Simulation summary

Crystal & Symmetry & Functional & Remark & Formation enthalpy [eV/atom] & measured \\
\hline
CdZnO$_{2}$ & No. 115 & PBEsol & - & -1.21 & - \\
Mn$_{3}$SnC & No. 166 & r²SCAN & doubtful: it includes the strain energy of another functional's geometry & -0.07 & - \\
YAlN$_{2}$ & No. 166 & revPBE & - & -1.07 & - \\
Cu$_{3}$In$_{5}$Sn$_{3}$Sb & No. 38 & LDA & - & 0.08 & - \\
Sn$_{5}$Ge$_{4}$Si & No. 160 & SevenNet-l3i5 (machine-learned potential) & - & 0.06 & - \\
WRu3 & P63/mmc & PBE & doubtful: it includes the strain energy of another functional's geometry & -0.05 & - \\
NbNBr & Pmn21 & r²SCAN & - & -1.04 & - \\
L10 TiAl & - & SCAN & - & -0.45 & formation enthalpy = -72.7 kJ/mol \\
rock-salt NaF & Fm-3m & rSCAN & - & -2.94 & formation enthalpy = -577 kJ/mol (cubic, 298 K) \\
SnGeS$_{2}$ & No. 160 & rev-vdW-DF2 & - & -0.46 & - \\
Sc$_{4}$In$_{3}$N$_{7}$ & No. 8 & PBE & doubtful: it includes the strain energy of another functional's geometry & -0.92 & - \\
CrMoO$_{6}$ & No. 99 & PBEsol & - & -1.75 & - \\
orthorhombic perovskite SrZrO$_{3}$ & No. 62 & WC & doubtful: it includes the strain energy of another functional's geometry & -3.38 & formation enthalpy = -1767.3 kJ/mol, or -3.6634 eV/atom (298 K) \\
CdFeC$_{2}$O$_{6}$ & No. 148 & PBEsol & - & -1.30 & - \\
PbSn & No. 119 & PBE & - & 0.11 & - \\
Li2TaAsO6 & P4/m & MS2 & - & -2.09 & - \\
PbGeCSi & No. 160 & PBEsol & - & 0.28 & - \\
AuAlO$_{3}$ & No. 15 & SevenNet-0 (machine-learned potential) & - & -1.35 & - \\
alpha-Ti$_{3}$AlC$_{2}$ & - & optB88-vdW & doubtful: it includes the strain energy of another functional's geometry & -0.92 & - \\
MgCd$_{2}$HgSe$_{4}$ & No. 8 & PBEsol & - & -0.63 & - \\
SrBaTi2O6 & Fm-3m & PBE & - & -3.14 & - \\
Cd$_{2}$HgSTe$_{2}$ & No. 156 & r²SCAN & - & -0.45 & - \\
TiHf & No. 166 & PBE & doubtful: it includes the strain energy of another functional's geometry & 0.13 & - \\
GaAl5P3As3 & Cm & PET-MAD-S 1.6 (machine-learned potential) & - & -0.64 & - \\